Simulation summary

crystal & space group & case & functional & remark & result & lab value \\
\hline
Pd$_7$Se$_2$ & P2$_1$/c & (010) biaxial strain, ε = -3.6% & r²SCAN & - & N(E) within ~0.4 eV of E$_F$ 0.556 states/eV per atom; strain energy 18.41 meV/atom; ⟨σ$_∥$⟩ (tension positive) -5.106 GPa & - \\
Co$_3$Ni$_2$Si$_{10}$ & I4/mmm & - & GGA-PBE & - & N(E) within ~0.4 eV of E$_F$ 0.222 states/eV per atom & - \\
Mo6Co7 & R-3m & +1.6% biaxial strain in the (0001) plane & WC & - & N(E) within ~0.4 eV of E$_F$ 1.186 states/eV per atom; spin polarization ratio near the Fermi energy -6.23 %; largest atomic spin magnetic moment 1.117 Bohr magnetons & - \\
ZrNbRu2Si2 & Pm & +2% biaxial strain in the (010) plane, other dimensions held & r²SCAN & - & N(E) within ~0.4 eV of E$_F$ 0.620 states/eV per atom; strain energy 17.76 meV/atom; ⟨σ$_∥$⟩ (tension positive) 8.982 GPa & - \\
MnFe$_2$Pt$_3$Ni$_6$ & Pmm2 & - & GGA-PBE & - & N(E) within ~0.4 eV of E$_F$ 0.843 states/eV per atom; spin polarization ratio near the Fermi energy -33.56 %; largest atomic spin magnetic moment 3.436 Bohr magnetons & - \\
PbTaCSn & P3m1 & - & r²SCAN & - & N(E) within ~0.4 eV of E$_F$ 0.513 states/eV per atom & - \\
Ba$_2$AuScCl$_8$ & P4mm & - & PBE+D3(BJ) & doubtful & N(E) within ~0.4 eV of E$_F$ 0.198 states/eV per atom & - \\
IrCuAs2I2 & P21/c & at 2 GPa & PBE+D3(BJ) & - & N(E) within ~0.4 eV of E$_F$ 0.471 states/eV per atom & - \\
Pt$_4$Au$_3$Ag$_2$Sn$_3$ & P-3m1 & P = 6 GPa & GGA-PBEsol & - & N(E) within ~0.4 eV of E$_F$ 0.390 states/eV per atom & - \\
FeNiO$_2$ & C2/m & - & r²SCAN & doubtful & N(E) within ~0.4 eV of E$_F$ 0.521 states/eV per atom & - \\
Zr$_2$Ti$_2$Hf$_3$Si$_5$ & C2 & P = 6 GPa & r²SCAN & - & N(E) within ~0.4 eV of E$_F$ 0.605 states/eV per atom & - \\
Ruddlesden–Popper Sr$_3$Co$_2$O$_5$Cl$_2$ & - & - & rev-vdW-DF2 & - & N(E) within ~0.4 eV of E$_F$ 0.579 states/eV per atom; spin polarization ratio near the Fermi energy -67.66 %; largest atomic spin magnetic moment 1.203 Bohr magnetons & - \\
CeYCo6B4 & P6/mmm & - & GGA-PBEsol & - & N(E) within ~0.4 eV of E$_F$ 0.584 states/eV per atom; shear modulus (VRH average) 124.1 GPa; VRH-averaged elastic modulus E 315.1 GPa; c$_{11}$ 407.6 GPa; c$_{12}$ 105.7 GPa; c$_{13}$ 174.8 GPa & - \\
HfTaN & Pm & - & DFT-LDA & - & N(E) within ~0.4 eV of E$_F$ 0.376 states/eV per atom & - \\
orthorhombic argentic fluoride & - & - & r²SCAN+D3(BJ) & - & N(E) within ~0.4 eV of E$_F$ 0.523 states/eV per atom & - \\
HfNbTi$_2$O$_8$ & Pmmm & biaxially strained by -3.6% in the (001) plane, cell otherwise fixed & r²SCAN & - & N(E) within ~0.4 eV of E$_F$ 0.340 states/eV per atom; strain energy 66.64 meV/atom; ⟨σ$_∥$⟩ (tension positive) -28.14 GPa & - \\
Au$_2$PdInSn$_4$ & Pmn2$_1$ & P = 0.5 GPa & SCAN & - & N(E) within ~0.4 eV of E$_F$ 0.380 states/eV per atom & - \\
Zr$_2$TaCo$_2$Si$_3$ & Cmc2$_1$ & (001) biaxial strain, ε = +1.6% & GGA-PBEsol & - & N(E) within ~0.4 eV of E$_F$ 0.651 states/eV per atom; strain energy 8.868 meV/atom; ⟨σ$_∥$⟩ (tension positive) 5.893 GPa & - \\
HFeSe$_2$ & P-1 & P = 6 GPa & GGA-PBEsol & - & N(E) within ~0.4 eV of E$_F$ 0.460 states/eV per atom & - \\
HfTi$_3$Si$_4$ & Pm & [100], [010] shear strain component = +1.5% & DFT-LDA & - & N(E) within ~0.4 eV of E$_F$ 0.371 states/eV per atom; strain energy 1.720 meV/atom; shear stress 2.481 GPa & - \\
Ta$_2$TiMoS$_8$ & Pmm2 & - & DFT-LDA & - & N(E) within ~0.4 eV of E$_F$ 0.621 states/eV per atom & - \\
RuIr2VO8 & Cmm2 & on the lattice of RuIr2NbO8 & GGA-PBE & - & N(E) within ~0.4 eV of E$_F$ 0.578 states/eV per atom; spin polarization ratio near the Fermi energy 15.35 %; largest atomic spin magnetic moment 0.607 Bohr magnetons & - \\
LaThW$_2$B$_8$ & Amm2 & (001) biaxial strain, ε = -1.5% & r²SCAN & - & N(E) within ~0.4 eV of E$_F$ 0.222 states/eV per atom; strain energy 8.330 meV/atom; ⟨σ$_∥$⟩ (tension positive) -8.131 GPa & - \\
Ta$_5$WC$_6$ & Cmmm & - & GGA-PBE & - & N(E) within ~0.4 eV of E$_F$ 0.348 states/eV per atom & - \\
MgCo6P4 & P-6m2 & - & DFT-LDA & - & N(E) within ~0.4 eV of E$_F$ 0.578 states/eV per atom & - \\
ScTi$_4$TaGa$_8$ & C2/m & - & LAK & - & N(E) within ~0.4 eV of E$_F$ 0.593 states/eV per atom & - \\
TiMn$_2$ & P6$_3$/mmc & - & TPSS & - & N(E) within ~0.4 eV of E$_F$ 1.298 states/eV per atom & - \\
In$_4$NI & P3m1 & - & rev-vdW-DF2 & - & N(E) within ~0.4 eV of E$_F$ 0.368 states/eV per atom & - \\
NbZr$_2$GeO$_8$ & Pmm2 & - & SCAN & - & N(E) within ~0.4 eV of E$_F$ 0.199 states/eV per atom & - \\
Li2SrTa2Se7 & I4/mmm & - & GGA-PBEsol & - & N(E) within ~0.4 eV of E$_F$ 0.280 states/eV per atom & - \\
Ni6MnSe8 & Fm-3m & - & GGA-PBEsol & - & N(E) within ~0.4 eV of E$_F$ 0.805 states/eV per atom; spin polarization ratio near the Fermi energy -0.23 %; largest atomic spin magnetic moment 3.059 Bohr magnetons & - \\
ScMn$_6$Ge$_6$ & P6/mmm & - & DFT-LDA & - & N(E) within ~0.4 eV of E$_F$ 0.696 states/eV per atom; spin polarization ratio near the Fermi energy 15.59 %; largest atomic spin magnetic moment 1.708 Bohr magnetons & ordered moment 1.94 μB (for Mn, 300 K, neutron powder diffraction) \\